Zn4CdMgSe6 in P3m1, No. 156 was studied in SCAN (remark: doubtful: it includes the strain energy of another functional's geometry), where its enthalpy of formation equals -0.85 eV atom⁻¹.
Si5C3 in P-4m2 was studied in TM (remark: doubtful: the k-mesh, or the interpolation on it, may be too coarse), where its electronic DOS in a window of about ±0.2 eV centered on the Fermi energy equals 0.239 states/eV per atom.
Within PET-OMat-S (machine-learned potential), Ni2PtPdW2 in P4mm, No. 99 is found to have an isotropic shear modulus μ (Hill approximation) of 82.75 GPa, a Young's modulus (Voigt–Reuss–Hill average) of 221.8 GPa, a c11 of 390.4 GPa, a c12 of 136.9 GPa, a c13 of 182.9 GPa and a c33 of 303.1 GPa.
BiHgSrNa in F-43m, No. 216 (biaxially strained by -4.5% in the (001) plane, cell otherwise fixed) was studied in HSE03 (remark: doubtful), where its reciprocal of the direction-averaged inverse hole effective mass equals 0.235 m_0.
Al2YLaO6 in Imm2, No. 44 was studied in LAK, where its average volume per atom equals 10.8 Å^3/atom.
ordered GaI0.5Br0.5 in C2/m, No. 12 (-2.4% biaxial strain parallel to (001)) was studied in r2SCAN+D3(BJ), where its average volume per atom equals 33.4 Å^3/atom.
ZrFe6P4 in P-6m2 was studied in WC, where its electronic DOS in a window of about ±0.4 eV centered on the Fermi energy equals 0.745 states/eV per atom.
Within HSE, MgCu2SiS4 in Pmn21 (+0.5% biaxial strain in the (001) plane) is found to have a calculated bandgap energy of 3.07 eV. In the lab, unstrained MgCu2SiS4 (Pmn21) shows a band gap of 3.2 eV (powder, UV/Vis/NIR diffuse reflectance).
Within revTPSS, SnAl2BaO6 in P4/mmm, No. 123 (under 12 GPa pressure) is found to have an electronic DOS in a window of about ±0.2 eV centered on the Fermi energy of 0.125 states/eV per atom.
ordered Hf0.5Ti0.5Se2 in C2, No. 5 was studied in HSE12s+SOC, where its calculated direct gap Eg,dir equals 0.468 eV.
Within vdW-DF3-opt2, Cu2GaAlS4 in I-4 (+3% uniaxial strain along [110]) is found to have a calculated bandgap energy of 1.12 eV.
RuPbO3 in Pnma, No. 62 (under 2 GPa pressure) was studied in GGA-PBEsol, where its average volume per atom equals 11.9 Å^3/atom.
Fe4CoNi3 in Fmm2 was studied in GGA-PBEsol (remark: not the ground state), where its electronic DOS in a window of about ±0.4 eV centered on the Fermi energy equals 1.311 states/eV per atom and its largest local magnetic moment (spin contribution) equals 2.225 Bohr magnetons.
Within r²SCAN, Mn2Ge in P63/mmc, No. 194 (-3% strain applied along the [0001] axis) is found to have an electronic DOS in a window of about ±0.2 eV centered on the Fermi energy of 0.663 states/eV per atom, a spin polarization near EF of -22.81 % and a largest local magnetic moment (spin contribution) of 2.753 Bohr magnetons.
Within PET-OMat-S (machine-learned potential), Al3Co in P63/mmc, No. 194 (+0.75% strain applied along the [0001] axis) is found to have a strain energy Es of 0.548 meV per atom and a uniaxial stress σ (positive in tension) of 1.632 GPa.
CaNa2I4 in C2/m was studied in r²SCAN (remark: doubtful), where its effective mass of electrons equals 0.84 m_0.